DFT results

Task: estimate the DFT (r2SCAN) result for RbNa(NO3)2 (Pc).
Answer: net spin moment 0.0 μB per atom

Task: estimate the DFT (r2SCAN) result for Co10AlB3 (No. 225).
Answer: largest site-resolved magnetic moment 1.73 μ_B, magnetic polarization J 1.06 T, modulus of the electron spin polarization P(EF) 68 % and ferromagnetic stabilization energy relative to the lowest competing magnetic order 65 meV per magnetic atom

Q: What does r²SCAN+U+rVV10 give for CuCoO(AsO4) (P-1)?
A: The density is 5.50 g/cm3, the E_hull (compound itself excluded from the hull) is 36 meV/atom and the DOS at EF is 0.08 per eV per atom.

Measurements on CuFeS2 (I-42d) find a volume of 18.22 Å³/atom (diffraction).
Task: estimate the DFT (r2SCAN) result for chalcopyrite copper iron disulfide.
Answer: cell volume per atom 18 Å3/atom

Experiment gives FeSe (P4/nmm) a density of 6.7 g/cm³ (300 K) and a cohesive energy of 707 kJ/mol, or 3.66 eV per atom (heats of formation).
Task: estimate the DFT (r2SCAN) result for iron monoselenide (No. 129).
Answer: density 5.02 g/cm3, E_hull (compound itself excluded from the hull) -25 meV/atom and E_coh 4.01 eV/atom

Q: What does DFT (r2SCAN) give for Hf2VN4 (No. 194)?
A: The cell volume per atom is 12 Å3/atom.

Task: estimate the DFT (r2SCAN) result for Ba2NdTi3H3O6 (No. 194).
Answer: bulk modulus 133 GPa

Q: What does DFT (r2SCAN) give for CsCrN2 (Fd-3m)?
A: The density is 5.14 g/cm3, the E_hull (compound itself excluded from the hull) is -50 meV/atom, the E_coh is 4.01 eV/atom and the DOS at EF is 0.25 per eV per atom.

Task: estimate the r²SCAN+rVV10 result for CdMoTe2 (R-3c).
Answer: cell volume per atom 28 Å3/atom

Q: What does DFT (r2SCAN) give for HfTa2W4 (No. 12)?
A: The cell volume per atom is 17 Å3/atom.

Q: What does DFT (r2SCAN) give for ScTi3Mn8 (No. 8)?
A: The largest site-resolved magnetic moment is 3.16 μ_B, the magnetic polarization J is 0.00 T and the modulus of the electron spin polarization P(EF) is 0.00 %.

Task: estimate the hybrid DFT (HSE06) result for InAl4N5 (P21).
Answer: formation energy from the elements -1.2 eV/atom